* hcp Hf (P6_3/mmc), +4.5% [0001]/[11-20] shear strain: revPBE density of states within about 0.2 eV of the Fermi energy 0.812 states/eV per atom, average Fermi velocity 3.878 10⁵ m/s, free-carrier plasma energy averaged over all directions 4.078 eV, ρ0λ averaged over transport directions 13.93 10⁻¹⁶ Ω m², E_strained − E_unstrained 8.267 meV per atom, shear stress 2.493 GPa
* InBPSb (P3m1): LAK volume per atom 23 A^3/atom
* MgGeN2 (R-3m), +0.8% uniaxial strain along [0001]: PBEsol K0 192 GPa
* MoVNb (I4mm): SevenNet-l3i5 (machine-learned potential) wavenumber of the lowest-lying optical phonon at the Brillouin zone centre (negative if imaginary) 153.9 1/cm
* fluorite-type SrF2, -1.6% (001) biaxial strain: AM05 calculated energy gap 7.1 eV
* ordered Mg0.5Hg0.5S (P-4m2): LDA conduction-band effective mass 0.15 m0
* ZnNaGe (P4/nmm), in the NaAlGe lattice: PBE calculated energy gap 0.0 eV
* NbTiHf2N4 (I-4m2): PBE ΔHf -1.5 eV per atom
* γ′-Co3Ta: PBEsol elastic stiffness constant C44 190.1 GPa, Poisson's ratio (Hill) 0.265, polycrystalline longitudinal elastic wave velocity vl 6.089 km s⁻¹, transverse sound velocity vt of the polycrystalline aggregate 3.441 km s⁻¹, Debye temperature from elastic constants 504.3 K
* TiZr3N4 (I4/mmm): r2SCAN volume per atom 12 A^3/atom
* AlAs, +3% [110] uniaxial strain, lateral dimensions fixed: PBEsol calculated energy gap 1.2 eV; vs measured: unstrained AlAs (F-43m): band gap 2.2 eV (298 K)
* famatinite Cu3SbS4 (I-42m), +1.5% shear strain between [110] and [001]: PBEsol density of states within about 0.2 eV of the Fermi energy 0.266 states/eV per atom, E_strained − E_unstrained 0.523 meV per atom, shear stress 0.582 GPa
* ordered Mg0.5Cd0.5Te (P-4m2): PET-OMAD-S (machine-learned potential) transverse sound velocity vt of the polycrystalline aggregate 1.519 km s⁻¹, Debye temperature from elastic constants 157.6 K
* zinc-blende CdS (F-43m), -2.25% (111) biaxial strain: GW (G0W0@PBE) calculated energy gap 1.9 eV; vs measured: unstrained CdS (zincblende, F-43m): band gap 2.46 eV (298 K)
* chalcopyrite GaCuTe2 (I-42d): PBEsol lattice parameter a 5.988 Å, lattice constant c 11.96 Å, ρ_calc 6.016 g/cm^3, mean NN distance 2.568 Å; vs measured: a = 6.013, c = 11.93 Å (chalcopyrite, 298 K), density 5.99 g/cm³ (chalcopyrite)
* BAl2As2Sb (I-4m2): PBEsol ΔHf 0.1 eV per atom
* LiIS3 (P6_3): PBEsol+D3 calculated energy gap 1.6 eV
* Ti2NiRh (P4/mmm): MACE-MPA-0 (machine-learned potential) K0 153 GPa
* AlWN2 (P3m1): PBEsol K0 253 GPa
* ZnTe, +2% strain applied along the [111] axis: bond-order (force field) volume per atom 28 A^3/atom; vs measured: unstrained ZnTe (F-43m): volume 28.22 Å³/atom (diffraction)
* alpha-Pt2Si, -0.5% (001) biaxial strain: PBEsol basal-plane resistivity due to electron-phonon scattering at 300 K 4.584 μΩ·cm, phonon-limited resistivity along the c axis at 300 K 3.398 μΩ·cm, electron-phonon mass enhancement parameter λ 0.252, electron mean free path at 300 K 36.08 nm; vs measured: Pt2Si (I4/mmm): resistivity 35.2 μΩ cm (film, 295 K, four-point probe)
* W7Ti (Im-3m): rVV10 ΔHf -0.1 eV per atom
* GaB2N2P (I-4m2): PBEsol on HSE06 bands with spin–orbit coupling μh in the basal plane at 300 K 264.8 cm²/(V s), hole mobility μh along [001] at 300 K 141.0 cm²/(V s), average μh in the strain plane at 300 K 264.8 cm²/(V s), hole mobility perpendicular to the strained plane at 300 K 141.0 cm²/(V s)
* ordered Sc0.5Al0.5N (P3m1): PBEsol volume per atom 12 A^3/atom